r2SCAN+rVV10 predicts that the (100) surface plane of rutile-type SiO2 has a semilocal ionisation energy of 8.86 eV and a semilocal electron affinity of 2.31 eV. When SiO2 (amorphous) is measured, the ionisation energy is 9.4 eV. When SiO2 (phase not stated) is measured, the electron affinity is 0.9 eV.
r2SCAN+rVV10 gives the (100) surface plane of ZrPbSi2O8 in No. 51 a semilocal ionisation energy of 8.18 eV and a semilocal electron affinity of 6.28 eV.
r2SCAN+rVV10 gives the (0001) surface plane of ZrAg2Br6 in No. 148 a semilocal ionisation energy of 6.66 eV and a semilocal electron affinity of 4.61 eV.
r2SCAN+rVV10 predicts that the (100) surface plane of Sn2TeO7 in No. 20 has a semilocal ionisation energy of 10.35 eV and a semilocal electron affinity of 9.01 eV.
r2SCAN+rVV10 predicts that the (0001) surface plane of Pb2TeI2 in No. 164 has a semilocal ionisation energy of 5.97 eV and a semilocal electron affinity of 4.19 eV.
r2SCAN+rVV10 gives the (100) surface plane of PdNiO4 in No. 13 a semilocal ionisation energy of 8.06 eV and a semilocal electron affinity of 7.01 eV.
r2SCAN+rVV10 gives the (0001) surface plane of β-GaS a semilocal ionisation energy of 5.85 eV and a semilocal electron affinity of 4.01 eV. Experimentally, GaS (P63/mmc) has an ionisation energy of 6.5 eV (ultraviolet photoemission in ultrahigh vacuum).
r2SCAN+rVV10 predicts that the (100) surface of TiP2O7 in P21 has a semilocal ionisation energy of 9.30 eV and a semilocal electron affinity of 5.89 eV.
r2SCAN+rVV10 gives the (001) surface plane of TaAgLiNaS4 in No. 23 a semilocal ionisation energy of 6.45 eV and a semilocal electron affinity of 4.40 eV.
r2SCAN+rVV10 gives the (100) surface plane of BiLiO2 in No. 72 a semilocal ionisation energy of 5.19 eV and a semilocal electron affinity of 2.57 eV.
r2SCAN+rVV10 gives the (100) surface of RbKCuP in Pbcm a semilocal ionisation energy of 1.29 eV and a semilocal electron affinity of -0.05 eV.
r2SCAN+rVV10 predicts that the (11-20) surface plane of double perovskite MgPb2TeO6 in No. 148 has a semilocal ionisation energy of 6.14 eV and a semilocal electron affinity of 2.88 eV.
r2SCAN+rVV10 gives the (100) surface plane of Th3N2S2F2 in No. 119 a semilocal ionisation energy of 4.64 eV and a semilocal electron affinity of 3.07 eV.
r2SCAN+rVV10 gives the (0001) surface plane of ScOI in No. 166 a semilocal ionisation energy of 5.26 eV and a semilocal electron affinity of 3.85 eV.
r2SCAN+rVV10 gives the (10-10) surface of LiBaBi in P63/mmc a semilocal ionisation energy of 3.02 eV and a semilocal electron affinity of 2.25 eV.
r2SCAN+rVV10 gives the (100) surface plane of Al2CdTe4 in No. 111 a semilocal ionisation energy of 6.25 eV and a semilocal electron affinity of 4.33 eV.